First-principles data

Task: estimate the r²SCAN result for Mg3AlSc2Cd2 in Immm.
Answer: formation energy -0.23 eV per atom

Task: estimate the HSE06 result for Mg₂Au₃Ag₄ in No. 12 (remark: doubtful: it includes the strain energy of another functional's geometry).
Answer: formation energy -0.27 eV per atom

Task: estimate the r²SCAN result for Mg₄SnTeSe₄ in No. 8.
Answer: formation energy -1.10 eV per atom

Q: What does r²SCAN give for corundum-type Mg₄Nb₂O₉?
A: The formation energy is -3.06 eV per atom.
As measured, Mg4Nb2O9 (P-3c1) has a formation enthalpy of -3.057 eV/atom (powder, DSC heat of reaction of MgO with Nb2O5).

Task: estimate the SevenNet-l3i5 (machine-learned potential) result for LiBaBiCl₆ in No. 149.
Answer: formation energy -1.73 eV per atom

Q: What does rVV10 give for HfTe₂Se in No. 6?
A: The formation energy is -0.67 eV per atom.

Q: What does BEEF-vdW give for Sc2Al3Si2 in C2/m?
A: The formation energy is -0.51 eV per atom.

Task: estimate the r2SCAN+rVV10 result for Co₃Cu₄ in No. 160 (remark: doubtful: it includes the strain energy of another functional's geometry).
Answer: formation energy 0.07 eV per atom

Task: estimate the BLYP result for Sr₂Zr₂Sb₂OF₂ in No. 139 (remark: doubtful: it includes the strain energy of another functional's geometry).
Answer: formation energy -2.44 eV per atom

Q: What does PBEsol+D3(BJ) give for ordered Al₀.₅In₀.₂₅Ga₀.₂₅N in No. 8 (remark: doubtful: it includes the strain energy of another functional's geometry)?
A: The formation energy is -1.09 eV per atom.

Q: What does PBEsol give for Zr₂PdAl₃ in No. 194?
A: The formation energy is -0.71 eV per atom.

Q: What does PBEsol give for La₃GaO in No. 123?
A: The formation energy is -1.36 eV per atom.

Q: What does r2SCAN+D3(BJ)-ATM give for Zr₅C₄N in No. 71?
A: The formation energy is -1.31 eV per atom.

Task: estimate the PBEsol result for Sc₆GaN₇ in No. 139.
Answer: formation energy -1.77 eV per atom

Q: What does r²SCAN give for In2Cu2Sn in C2/c?
A: The formation energy is 0.05 eV per atom.

Task: estimate the MS-B86bl result for Ta3C2 in R-3c (remark: doubtful: it includes the strain energy of another functional's geometry).
Answer: formation energy -0.57 eV per atom

Task: estimate the optB86b-vdW result for HfTiVSi₂Ge in No. 59 (remark: doubtful: it includes the strain energy of another functional's geometry).
Answer: formation energy -0.38 eV per atom

Q: What does PBEsol give for PbSnS₂ in No. 164?
A: The formation energy is -0.52 eV per atom.

Task: estimate the mBEEF result for Cu₆SbAsSe₈ in No. 38 (remark: doubtful: it includes the strain energy of another functional's geometry).
Answer: formation energy -0.09 eV per atom

Task: estimate the r2SCAN+rVV10 result for Sc₂Fe₂CSn₂ in No. 12.
Answer: formation energy -0.40 eV per atom

Q: What does r²SCAN give for Cs₄Na₄Tl₄BiSb₃ in No. 160?
A: The formation energy is -0.42 eV per atom.

Q: What does HSE06 give for MgCd₂Se₃ in No. 44?
A: The formation energy is -0.97 eV per atom.

Task: estimate the PET-MAD-S 1.6 (machine-learned potential) result for ordered Cd₀.₈Zn₀.₂Te in No. 8.
Answer: formation energy -0.58 eV per atom

Task: estimate the PBEsol result for MnFe₃Pt₂Al₆ in No. 107.
Answer: formation energy -0.56 eV per atom